Calculated properties

## Cs2MoOBr5 (I4mm, tetragonal), S_O, substituted fraction x = 1/4
hybrid DFT (HSE06) results
calculated maximum gap around the Fermi energy: 2.201 eV
calculated highest occupied to lowest unoccupied eigenvalue gap: 2.201 eV
cell spin magnetic moment: 4 Bohr magnetons
maximum local spin moment: 0.814 Bohr magnetons

## HfZr2Co3 (P-3m1, trigonal)
SevenNet-l3i5 (machine-learned potential) results
remark: without LO-TO splitting
top zone-centre optical mode: 178 cm⁻¹

## IrCu2Al9 (P4/mmm, tetragonal), V_Ir (q = 0), 48-atom supercell, elemental reference states
optB88-vdW results
remark: doubtful: it includes the strain energy of another functional's geometry
defect formation enthalpy ΔH_f: 1.91 eV

## Al2InGa3As2Sb4 (C2, monoclinic)
SevenNet-l3i5 (machine-learned potential) results
cell volume per atom: 23.3 Å³/atom

## Ba3SrO4 (Cmmm, orthorhombic)
PBEsol+D3 results
calculated maximum gap around the Fermi energy: 1.941 eV
calculated highest occupied to lowest unoccupied eigenvalue gap: 1.941 eV

## HfNiP (Pnma, orthorhombic), V_Ni (q = 0), supercell size: 24 atoms
DFT (r2SCAN) results
mean outward relaxation of the nearest neighbours around the defect: -0.028 Å
maximum host-atom displacement Δr_max: 0.092 Å

## Cs2BeO2(0 1 0) surface (C2/m, monoclinic), t_film = 11.7 Å
LAK results
ionization potential: 3.00 eV

## CrB-type scandium monosilicide, Hf_Sc, substituted fraction x = 1/14
AM05 results
remark: doubtful: it includes the strain energy of another functional's geometry
ΔE_sub: 0.06 eV

## CaY2Se4 (Imma, orthorhombic), P_Se (4-fold site), substituted fraction x = 1/32
DFT (r2SCAN) results
lattice parameter a: 8.316 Å
b-axis lattice constant: 8.307 Å
c-axis length: 11.49 Å
⟨d_NN⟩ (dopant site, 4-fold coordination): 2.825 Å
relative variation of the volume per atom: 0.027 %

## La2Cu2O5 (Cm), Cl substituting for O (5-fold site), 1 in 20
DFT-PBEsol results
ΔE_sub: 0.70 eV

## HfO2, (100) film, about 7 Å thick, with Se for the outermost O
DFT-PBEsol results
remark: doubtful
workfunction: 3.95 eV

## Ga7PAs2Sb4 (Cm), Si substituting for As (site 2 of 2), 1 in 6
DFT (r2SCAN) results
lattice parameter a: 7.212 Å
b-axis lattice constant: 4.153 Å
c-axis length: 24.13 Å
⟨d_NN⟩ (dopant site, 4-fold coordination): 2.420 Å
relative variation of the volume per atom: -0.571 %

## CoPd, (0001) film, about 8 Å thick ({111} on the underlying cubic axes), with Ag for the outermost Pd
rMS-RPBEl results
workfunction: 4.46 eV

## beta1-trinickel silicide, Ir_Si, substituted fraction x = 1/8
hybrid DFT (HSE06) results
ΔE_sub: 3.37 eV

## HgO (P3221), Pb substituting for Hg, 1 in 12
DFT (r2SCAN) results
calculated maximum gap around the Fermi energy: 1.196 eV
calculated highest occupied to lowest unoccupied eigenvalue gap: 1.196 eV
experiment: undoped HgO (Pnma): band gap = 2.2 eV (at an unstated temperature)

## Sr2YCu3O6, slab cut parallel to the (101) plane, about 11 Å thick, orientation given in the ordered crystal's axes, with zinc in place of the outermost copper
DFT-PBEsol results
remark: doubtful
workfunction: 3.42 eV

## Co4ZnGa3 (P4/mmm, tetragonal)
DFT (LDA) results
calculated bandgap energy: 0.00 eV

## CoNiSn4 (R-3m, rhombohedral)
DFT (r2SCAN) results
electronic density of states near the Fermi level (within about 0.2 eV): 0.338 states/eV per atom

## MnHfAs2 (P-3m1, trigonal)
PBEsol+DMFT results
largest long-lived d-shell local moment in the paramagnetic state: 3.174 Bohr magnetons
highest instantaneous on-site magnetic moment of the d electrons: 3.404 Bohr magnetons

## MgO (magnesia) (Ibam, orthorhombic), As_O (site 2 of 3), substituted fraction x = 1/24
DFT-PBEsol results
cell spin magnetic moment: 1 Bohr magnetons
maximum local spin moment: 0.348 Bohr magnetons

## TiNb2Ru3(10-10) surface (P-3m1, trigonal), t_film = 15.2 Å
r²SCAN+SOC results
remark: doubtful: the cells may differ in a second way, such as a distortion that only some of them made, so their differences needn't come from the stated change
workfunction: 3.80 eV

## YMoN3 (Ama2)
r²SCAN-L results
calculated bandgap energy: 1.15 eV

## Hf10In3Sb3 (P-62m, hexagonal), Sn_In, substituted fraction x = 1/6
DFT-PBEsol results
electronic density of states near the Fermi level (within about 0.4 eV): 0.644 states/eV per atom

## Hf4RhCu (P4/mmm, tetragonal)
SG4 results
electronic density of states near the Fermi level (within about 0.4 eV): 0.724 states/eV per atom